HSE06@PBE run on ordered Si0.5Ge0.5O2 (#113), (100) slab, 4.4 Å film finished: theoretical smallest direct gap = 5.633 eV
PBE+D3(BJ) run on AlCu2GaS4 (#82) finished: energy of formation = -0.8 eV per atom
PBE run on Al2As2GaSb (#156), (11-20) slab, 4.2 Å film finished: surface energy = 0.4 J/m²
PBE run on ordered Ge0.75Si0.25 (#160), Bi_Ge (next to 4 Ge), 1 in 21 finished: theoretical gap between filled and empty levels = 0.000 eV
PBEsol run on AlGa2In3S3Se3, Te_Se in a sheet, 1 in 9 (remark: doubtful) finished: ionization potential = 5.4 eV
PBE run on Be2Cr (#194), (10-10) slab, 7.3 Å film (remark: doubtful) finished: mean distance to the nearest neighbour = 2.157 Å, distance between the film's outermost nuclei = 6.140 Å, shortest distance between two atoms = 2.011 Å
r²SCAN+D3(BJ) run on black arsenic, free-standing 2D crystal, 5 layers finished: ionization potential = 4.5 eV
LAK run on zinc-blende GaP (F-43m), (110) surface, 7.8 Å film finished: electron affinity = 4.0 eV [lab value: electron affinity = 3.45 eV (single crystal, (110) face, cleaved surface, approximate preliminary value, photoemission)]
PBE run on LaCuOSe (P4/nmm) (remark: doubtful: it includes the strain energy of another functional's geometry) finished: energy of formation = -2.0 eV per atom
LDA run on rhombohedral bismuth triselenide (#166), free-standing 2D crystal, 1 layer finished: theoretical band gap = 0.8 eV [lab value: Bi2Se3 (tetradymite-type layered, R-3m): optical gap = 0.82 eV (few layers, film, 2 layers, optical absorption)]
PBE run on rocksalt zirconium mononitride, (001) slab, 9.2 Å film finished: surface energy = 1.4 J/m²
PBEsol run on AlAsInSb (#160), (11-20) slab, 6.5 Å film finished: ionization potential = 5.0 eV